First-principles data

HSE06 predicts that Ba2CuSbF2 (space group P63/mmc) has a calculated electronic band gap of 1.08 eV.
HSE06 predicts that NaLiZn₂Sb₂ (space group #122) has a calculated electronic band gap of 1.06 eV.
r2SCAN gives NaAg2 (space group Fd-3m) a calculated electronic band gap of 0.00 eV. Experiment gives it a band gap of 0 eV (a metal, no gap).
DD-r²SCANH with spin-orbit coupling gives TlCl (space group #63) a calculated electronic band gap of 3.47 eV. As measured, TlCl (Pm-3m) has a band gap of 3.22 eV (indirect).